At the PBE0-1/3 level, SrCO3 [R3m] (-1.5% uniaxial strain along [0001]) shows a computed smallest direct gap of 8.170 eV, an energy relative to the unstrained cell of 0.650 meV/atom and a uniaxial stress, positive in tension of -0.690 GPa.

At the RPA@r²SCAN level, NiRhAs [F-43m] (remark: doubtful: it includes the strain energy of another functional's geometry) shows an energy of formation of -0.28 eV/atom.

At the r2SCAN level, CuAu<sub>2</sub>Si [P4/mmm] shows a density of 13.05 g/cm³, a mean distance to the nearest neighbour of 2.733 Å, a lattice constant a of 3.333 Å, a lattice constant c of 5.561 Å and a mean distance from the Au site to its 13 nearest neighbours of 2.881 Å.

According to r2SCAN, TiCu<sub>4</sub>Te<sub>4</sub> [I-42m] (2 GPa) has a computed smallest direct gap of 1.323 eV.

At the r2SCAN level, Ag3NbS4 [I-43m] shows a density of 5.761 g/cm³, a mean distance to the nearest neighbour of 2.485 Å, a lattice constant a of 6.797 Å and a mean distance from the Ag site to its 4 nearest neighbours of 2.795 Å.

According to HSE06, NiTa [P2<sub>1</sub>/m] has an energy of formation of -0.11 eV/atom.

According to PBEsol, PbSnK4Se2Te2 [Pm] has a lowest optical phonon at the zone centre (negative if imaginary) of 36.44 cm⁻¹.

At the HSE06 level, Cu2CaSiSe4 [I-42m] shows a density of 4.516 g/cm³, a mean distance to the nearest neighbour of 2.400 Å, a lattice constant a of 6.172 Å, a lattice constant c of 9.870 Å and a mean distance from the Ca site to its 4 nearest neighbours of 2.876 Å.

At the SCAN+rVV10 level, InLiCs<sub>2</sub>Cl<sub>6</sub> [Fm-3m] (1 GPa) shows a volume of 25.8 Å³/atom. As measured, InLiCs2Cl6 (R-3m) at ambient pressure has a volume of 28.02 Å³/atom (diffraction).

According to BEEF-vdW, W5Pt [Cmmm] has a volume of 16.2 Å³/atom.

According to r2SCAN, Zn<sub>5</sub>Zr [Cmmm] has a density of states within about 0.2 eV of the Fermi level of 0.341 states/eV per atom.

According to optB86b-vdW, SnZrSSe<sub>3</sub> [Cm] (remark: doubtful: it includes the strain energy of another functional's geometry) has an energy of formation of -0.94 eV/atom.

According to HSE06, ZrKF<sub>5</sub> [Immm] ((001) plane strained biaxially by -1%) has a computed band gap of 8.32 eV.

At the LDA level, Rb4IrO4 [C2/m] shows a volume of 19.6 Å³/atom.

According to PET-MAD-S 1.6 (machine-learned potential), V<sub>4</sub>C<sub>3</sub> [C2/m] has a lowest optical phonon at the zone centre (negative if imaginary) of 212.4 cm⁻¹.

According to vdW-DF-cx, ZnMg<sub>3</sub>Cd<sub>2</sub>Se<sub>6</sub> [P1] has a computed smallest direct gap of 1.662 eV.

At the r2SCAN level, In<sub>3</sub>AuTi<sub>4</sub> [P4/mmm] (cell parameters taken from Zr<sub>4</sub>AuIn<sub>3</sub>) (remark: doubtful) shows an electron-phonon coupling constant λ of 0.489.

According to HSE06, MnSi4 [Im-3m] (on the lattice of MnGe4) has a net moment of 0.74 μB/atom.

According to r2SCAN, LaLuO3 [P-6m2] has a mean electron mass of 0.53 m_e.

At the HSE06 level, CuCoWTi [Pmmm] ([001] axis strained uniaxially by +1%) shows a density of states within about 0.2 eV of the Fermi level of 0.624 states/eV per atom and a mean Fermi velocity of 4.731 10⁵ m/s.

According to MACE-MPA-0 (machine-learned potential), Ta<sub>2</sub>Se<sub>3</sub> [P2<sub>1</sub>/m] ((100) plane strained biaxially by +1.2%) has a lowest optical phonon at the zone centre (negative if imaginary) of 60.59 cm⁻¹.

At the r²SCAN+SOC level, Pt<sub>4</sub>La<sub>4</sub>SbP<sub>3</sub> [Imm2] (remark: doubtful: it includes the strain energy of another functional's geometry) shows an energy of formation of -1.46 eV/atom.

At the r2SCAN level, Ga<sub>2</sub>B<sub>3</sub>P<sub>5</sub> [Imm2] shows a volume of 14.7 Å³/atom.

At the r2SCAN level, NaBrF2 [P63/mmc] (at 8 GPa) shows a volume of 15.2 Å³/atom.